Computed values

Compound  Space group  System  Method  Remark  Result  experimental value
SSnTe  I212121  -  GGA-PBEsol  -  theoretical minimum direct band gap 0.528 eV  -
TbPtBi  F-43m  -  PBEsol+U+SOC  -  electronic density of states near the Fermi level (within about 0.2 eV) 0.042 states/eV per atom; largest local magnetic moment (spin contribution) 5.878 μ_B; largest absolute orbital contribution to an atom's magnetic moment 1.440 μ_B  -
Ge2Ni2Y  I4/mmm  -  MGGAC  -  electronic density of states near the Fermi level (within about 0.2 eV) 0.617 states/eV per atom  -
GaHfMnPd  F-43m  -  r²SCAN  -  c44 89.63 GPa; Poisson's ratio (Voigt–Reuss–Hill average) 0.304; polycrystalline longitudinal sound velocity 4.980 km s⁻¹; transverse acoustic velocity vT in polycrystalline form 2.644 km s⁻¹; Debye characteristic temperature from elastic data 357.1 K  -
Cd3HgSe4  Pmm2  -  HSEsol  -  theoretical band gap 0.9 eV  -
La3MgN  Pmmm  (010)-plane biaxial strain: -3%, cell clamped out of plane  v2-sregTM  -  electronic density of states near the Fermi level (within about 0.2 eV) 1.018 states/eV per atom  -
AgCu3Pb2S4Se2  P1  -  PET-OMat-S (machine-learned potential)  -  lowest optical-branch frequency at the BZ center (negative for an imaginary mode) 35.98 1/cm  -
Rh3Ti  Pm-3m  +3.6% shear, axes [110] and [001]  GGA-PBEsol  -  electronic density of states near the Fermi level (within about 0.2 eV) 0.930 states/eV per atom; mean magnitude of the group velocity on the Fermi surface 4.008 10⁵ m/s; E(ε) − E(0) 10.37 meV/atom; shear stress 6.785 GPa  -
F6Na8S  R-3  -  HSE12s  -  theoretical minimum direct band gap 4.295 eV  -
CrO6Sn2  P42/mnm  ε_[110] = -2.4%, uniaxial  PBEsol+SOC  -  electronic density of states near the Fermi level (within about 0.4 eV) 0.248 states/eV per atom; largest local magnetic moment (spin contribution) 1.994 μ_B; largest absolute orbital contribution to an atom's magnetic moment 0.033 μ_B  -
Li4H16PN3C4O12  P1  -  HISS  -  theoretical band gap 8.0 eV  -
O7Sc2V2  C2/m  without spin polarization  HSEsol  doubtful: it includes the strain energy of another functional's geometry  energy relative to the ferromagnetically initialized configuration 493.2 meV per V atom  -
AlInSi2O6  P312  -  MACE-MPA-0+D3(BJ) (machine-learned potential)  doubtful: the cell is unstable against strain in DFT  shear modulus (VRH average) 21.78 GPa; E_VRH 56.91 GPa; c11 234.1 GPa; c12 90.62 GPa; c13 4.80 GPa; c33 23.25 GPa  -
AlMn3Ta2  P4/mmm  -3.6% isotropic strain within the (110) plane  LDA+SOC  -  electronic density of states near the Fermi level (within about 0.2 eV) 1.007 states/eV per atom; largest local magnetic moment (spin contribution) 0.600 μ_B; largest absolute orbital contribution to an atom's magnetic moment 0.029 μ_B  -
ordered CuInTe1.5S0.5  C2  ε_[001] = +1.6%, uniaxial  HSE  -  maximum distance from In to its first-shell neighbors 2.818 Å; average strain perpendicular to the loading direction -0.582 %  -
IrRuSc2  Fm-3m  -  r²SCAN  -  bulk modulus B0 167 GPa  -
Sr2CuGe  R3m  -  GGA-PBEsol  without LO-TO splitting  highest phonon wavenumber at q = 0 (without LO–TO splitting) 191 1/cm  -
Ca2IrNbO6  Fm-3m  -  HSE  -  theoretical minimum direct band gap 3.286 eV  -
SrCu2Se4  I41/a  +2.4% biaxial strain in the (001) plane  optPBE-vdW  -  E(ε) − E(0) 3.895 meV/atom; mean biaxial stress (tension positive) 0.844 GPa  -
ordered Hf0.25Zr0.25Ti0.5Se2  -  two-dimensional (2D) nanosheet, +0.5% in-plane uniaxial strain perpendicular to the shortest lattice vector  HSE  -  a-axis length 7.325 Å; cell parameter along the b axis 12.77 Å; average nearest-neighbor distance 2.585 Å; distance between the outermost atomic planes 3.101 Å; shortest Ti–neighbor distance in the first coordination shell 2.570 Å; maximum distance from Ti to its first-shell neighbors 2.573 Å  -
YSc2InN4  Cm  -  r²SCAN  -  a-axis length 10.83 Å; cell parameter along the b axis 3.297 Å; c 5.726 Å; D_calc 5.764 g cm⁻³; average nearest-neighbor distance 2.272 Å; β (conventional cell) 99.71 °  -
4H-germanium  -  -  PBEsol0  -  theoretical band gap 1.1 eV  -
BaLuP2O8  P-3m1  -1% biaxial strain in the (0001) plane  r²SCAN  -  electronic density of states near the Fermi level (within about 0.4 eV) 0.770 states/eV per atom; E(ε) − E(0) 1.480 meV/atom; mean biaxial stress (tension positive) -1.568 GPa  -
N3RuSr  Cmcm  -  PBEsol+DMFT  -  theoretical band gap 0.0 eV  -
IrMo3V4  P4/mmm  -  OFR2  -  atomic volume 14 Å³/atom  -
AlIn6Sb7  R3m  ε_[0001] = -2%, uniaxial  PBEsol+D3  -  E(ε) − E(0) 2.982 meV/atom; uniaxial tensile stress (negative in compression) -1.426 GPa  -
CaNiSn  P4/nmm  -  GGA-PBEsol  -  theoretical band gap 0.0 eV  -
CI4 (carbon tetraiodide)  Fdd2  -  GLLB-SC  doubtful  hole effective mass (harmonic mean over directions) 1.707 m_0  -
Al5Co2  R-3m  without spin polarization  DFT-LDA  doubtful: it includes the strain energy of another functional's geometry  energy difference ΔE relative to the calculation started from ferromagnetic (FM) order -1.85 meV per Co atom  -
GaInS3  P61  uniaxial [0001] strain of -4.5%, laterally clamped  r²SCAN  -  theoretical band gap 2.7 eV  unstrained GaInS3 (P61): band gap 2.73 eV (imaging spectroscopic ellipsometry)
InNi4SbSn2  I4/mmm  -  r²SCAN  -  ΔEf 0.2 eV/atom  -
α-Ti  P63/mmc  -0.5% biaxial strain in the (11-20) plane  r²SCAN  -  a-axis length 2.927 Å; c 4.618 Å; D_calc 4.618 g cm⁻³; average nearest-neighbor distance 2.861 Å; shortest Ti–neighbor distance in the first coordination shell 2.861 Å; maximum distance from Ti to its first-shell neighbors 2.948 Å  unstrained Ti (P63/mmc): density 4.5 g/cm³ (298 K); unstrained Ti (hcp, P63/mmc): a = 2.95, c = 4.69 Å (298 K)